Q: What does optB86b-vdW give for Tm2S3 (Ia-3)?
A: The volume is 24 Å³/atom.
When it is measured, the volume is 24.35 Å³/atom (diffraction).

Task: estimate the revTPSS result for antifluorite sodium selenide.
Answer: volume 27 Å³/atom
Experimentally, it has a volume of 26.31 Å³/atom (diffraction).

Q: What does r2SCAN+D3 give for BiMnO3 (C2/c)?
A: The volume is 12 Å³/atom.

Q: What does HSE give for rock-salt sodium bromide (Fm-3m)?
A: The volume is 27 Å³/atom.
When it is measured, the volume is 26.65 Å³/atom (305 K, diffraction).

Task: estimate the r2SCAN+D3 result for B11 TiAu (P4/nmm).
Answer: volume 17 Å³/atom
As measured, TiAu (Pm-3m) has a volume of 17.23 Å³/atom (diffraction).

Q: What does r2SCAN+D4 give for CZTSe (Cu2ZnSnSe4) (I-42m)?
A: The volume is 23 Å³/atom.
When it is measured, the volume is 22.93 Å³/atom (diffraction).

Task: estimate the r2SCANh result for copper cobalt tin sulfide (Cu2CoSnS4) (I-42m).
Answer: volume 20 Å³/atom
In experiments on it, the volume is 19.63 Å³/atom (diffraction).

Q: What does r²SCAN give for Co2FeGa (Fm-3m)?
A: The volume is 11 Å³/atom.
In experiments on it, the volume is 11.80 Å³/atom (diffraction).

Q: What does GGA-PBE give for scheelite calcium tungstate?
A: The volume is 14 Å³/atom.
In the lab, it shows a volume of 13.03 Å³/atom (diffraction).

Q: What does MS2 give for wolframite-type iron tungstate?
A: The volume is 10 Å³/atom.
In experiments on it, the volume is 11.31 Å³/atom (diffraction).

Q: What does B3LYP give for 1T-zirconium disulfide (remark: it relaxed far from the starting structure)?
A: The volume is 36 Å³/atom.

Q: What does r²SCAN give for aragonite-type strontium carbonate?
A: The volume is 13 Å³/atom.
Experiment gives SrCO3 (Pnma) a volume of 12.95 Å³/atom (diffraction).

Task: estimate the r2SCANh result for Cs2MgGe3Se8 (P2_12_12_1).
Answer: volume 33 Å³/atom
Experiment gives it a volume of 30.95 Å³/atom (293 K, diffraction).

Q: What does GGA-PBE give for tungsten tetrachloride (WCl4) (C2/m)?
A: The volume is 29 Å³/atom.

Task: estimate the B3LYP result for Ba4B11O20F (Cmc2_1).
Answer: volume 13 Å³/atom
Experiment gives it a volume of 12.04 Å³/atom (296 K, diffraction).

Task: estimate the HSE06+D3 result for ErPt2 (Fd-3m).
Answer: volume 17 Å³/atom
When ErPt2 (Fd-3m) is measured, the volume is 18.11 Å³/atom (diffraction).